Q: What does DFT-PBE give for PbSiGe2 (R3m)?
A: The D_calc is 5.794 g/cm³, the mean NN distance is 2.514 Å, the unit cell dimension a is 4.225 Å, the cell parameter along the c axis is 21.16 Å and the average nearest-neighbor distance at the 4-coordinate Pb site is 2.716 Å.

Q: What does DFT-PBEsol give for TaNb2VO10 (Pm) (at 8 GPa)?
A: The unit cell dimension a is 3.856 Å, the b-axis lattice constant is 3.722 Å, the cell parameter along the c axis is 12.50 Å, the D_calc is 5.346 g/cm³, the mean NN distance is 1.820 Å and the min. O–1NN distance is 1.605 Å.

Task: estimate the PET-MAD-S 1.6 (machine-learned potential) result for Rb2Na2Se3S3 (Cm).
Answer: minimum optical phonon frequency ω_min at the Γ point (imaginary modes negative) 15.07 cm^-1

Q: What does PW91 give for ScGaO3 (R3c)?
A: The effective mass of electrons is 0.50 m_0.

Task: estimate the PBE+rVV10L result for a sheet of Ti2Cl3Br3.
Answer: largest single-site spin moment (m_max) 0.827 μB

Task: estimate the PBE+D3(BJ) result for TaSn2Se6 (P-3m1) (+3% biaxial strain in the (0001) plane).
Answer: strain perpendicular to the (0001) plane -2.281 %

Q: What does DFT (r2SCAN) give for Y2CoGa8 (P4/mmm)?
A: The mean atomic volume is 17.7 Å³ per atom.

Task: estimate the DFT (r2SCAN) result for TlI-type AgCl.
Answer: mean atomic volume 20.4 Å³ per atom
Measurements on AgCl (Fm-3m) find a volume of 21.33 Å³/atom (diffraction).

Q: What does DFT-PBEsol give for ScVZn2 (P4/mmm) (+1.2% shear strain between [100] and [001])?
A: The net spin moment is 0.39 Bohr magnetons per atom.

Q: What does HSE06@PBE give for LaAgW2O8 (C2/m) (-1% biaxial strain in the (001) plane)?
A: The calculated direct band gap is 4.884 eV.

Task: estimate the SevenNet-l3i5 (machine-learned potential) result for NaCl-type CaSe (remark: without LO-TO splitting).
Answer: top zone-centre optical mode 158 cm^-1
Experiment gives it a highest zone-centre phonon of 168 cm⁻¹ (single crystal, infrared reflection).

Q: What does DFT (r2SCAN) give for WMoGe2Si2 (Amm2)?
A: The unit cell dimension a is 4.616 Å, the b-axis lattice constant is 4.621 Å, the cell parameter along the c axis is 7.992 Å, the D_calc is 9.375 g/cm³, the mean NN distance is 2.621 Å and the min. Ge–1NN distance is 2.612 Å.

Q: What does DFT (r2SCAN) give for PbGe (F-43m)?
A: The mean atomic volume is 32.2 Å³ per atom.

Q: What does PET-OMat-S (machine-learned potential) give for CoPt3Ge2Si2 (P4mm) (remark: without LO-TO splitting)?
A: The top zone-centre optical mode is 329 cm^-1.

Q: What does DFT (r2SCAN) give for YAlO3 (R32) (+1% biaxial strain in the (0001) plane)?
A: The unit cell dimension a is 5.401 Å, the cell parameter along the c axis is 13.62 Å, the D_calc is 4.746 g/cm³, the mean NN distance is 2.014 Å, the min. Y–1NN distance is 2.151 Å and the maximum first-shell Y–neighbour separation r_max is 2.410 Å.
When unstrained YAlO3 (perovskite, Pnma) is measured, the density is 5.35 g/cm³ (from unit-cell volume).

Q: What does PET-MAD-S 1.6 (machine-learned potential) give for MgF2 (Imma) (started as Imma)?
A: The E_f is -3.70 eV atom⁻¹.
When MgF2 (P42/mnm) is measured, the formation enthalpy is -1120 kJ/mol (298 K).